First-principles data

At the r²SCAN+rVV10 level, monoclinic RaThBr$_6$ (C2/m, #12) shows a volume of 33.8 Å³ per atom.
At the DFT-PBE level, tetragonal Ta$_5$GaB$_2$ (I4/mcm, #140) shows a volume of 14.5 Å³ per atom.
According to DFT-PBE, cubic Fe$_3$Pd (Pm$\bar{3}$n, #223) has a volume of 13.1 Å³ per atom. Measurements on Fe3Pd (Pm-3m) find a volume of 13.91 Å³/atom (diffraction).
According to DFT-r2SCAN, hexagonal Ni$_2$CuBe$_3$ (P6/mmm, #191) has a volume of 9.8 Å³ per atom.
At the DFT-PBE level, orthorhombic Gd$_5$Si$_2$Sb$_2$ (Cmce, #64) shows a volume of 26.7 Å³ per atom.
At the DFT-PBE level, Be(HCO2)2 (I-42d) shows a volume of 23.9 Å³ per atom.
According to DFT-PBE, tetragonal Re$_2$O$_5$F (P4/mmm, #123) has a volume of 13.9 Å³ per atom.
At the r²SCAN+rVV10 level, tetragonal KZnBi$_2$ (I4/mmm, #139) shows a volume of 32.4 Å³ per atom.
According to r²SCAN+rVV10, CoFeTe2 (P-3m1, trigonal) (nonmagnetic calculation) has a volume of 17.0 Å³ per atom.
According to r²SCAN+rVV10, RbOH·2H2O (Pmm2) has a volume of 9.3 Å³ per atom.
At the DFT-PBEsol level, SrNi2GeP (P4/nmm) shows a volume of 16.2 Å³ per atom.
At the DFT-r2SCAN level, monoclinic ZnCo$_2$S$_4$ (C2/m, #12) shows a volume of 15.7 Å³ per atom.
According to r²SCAN+U, tetragonal MnTi$_2$O$_4$ (P4$_1$, #76) has a volume of 11.6 Å³ per atom.
According to DFT-HSE06, tetragonal CsNa$_2$AuS$_2$ (I4mm, #107) has a volume of 30.2 Å³ per atom.
At the r²SCANh level, monoclinic MoP$_2$O$_8$ (C2, #5) shows a volume of 12.6 Å³ per atom.
At the DFT-r2SCAN level, Os2FeSn (Fm-3m) shows a volume of 15.0 Å³ per atom.
At the r²SCAN+rVV10 level, tetragonal KCl$_2$ (I4/mmm, #139) shows a volume of 30.5 Å³ per atom.
At the DFT-r2SCAN level, RbMo3S3 (P6_3/m) shows a volume of 22.7 Å³ per atom.
At the DFT-r2SCAN level, tetragonal CsSn (P4$_2$/nmc, #137) shows a volume of 46.2 Å³ per atom. When CsSn (I41/acd) is measured, the volume is 45.51 Å³/atom (295 K, diffraction).
At the DFT-r2SCAN level, tetragonal Sr$_3$Cu$_2$O$_7$ (I4/mmm, #139) shows a volume of 12.2 Å³ per atom.
According to r²SCAN+U, rhombohedral ordered W$_{0.6}$Mo$_{0.4}$F$_3$ (R$\bar{3}$m, #166) has a volume of 17.5 Å³ per atom.
At the DFT-r2SCAN level, monoclinic Li$_4$CrN$_3$ (C2/m, #12) shows a volume of 9.9 Å³ per atom.
At the DFT-r2SCAN level, SrMn2SbAs (I4mm) shows a volume of 24.1 Å³ per atom.
According to r²SCAN+rVV10, rhombohedral CsYTe$_2$ (R$\bar{3}$m, #166) has a volume of 38.9 Å³ per atom.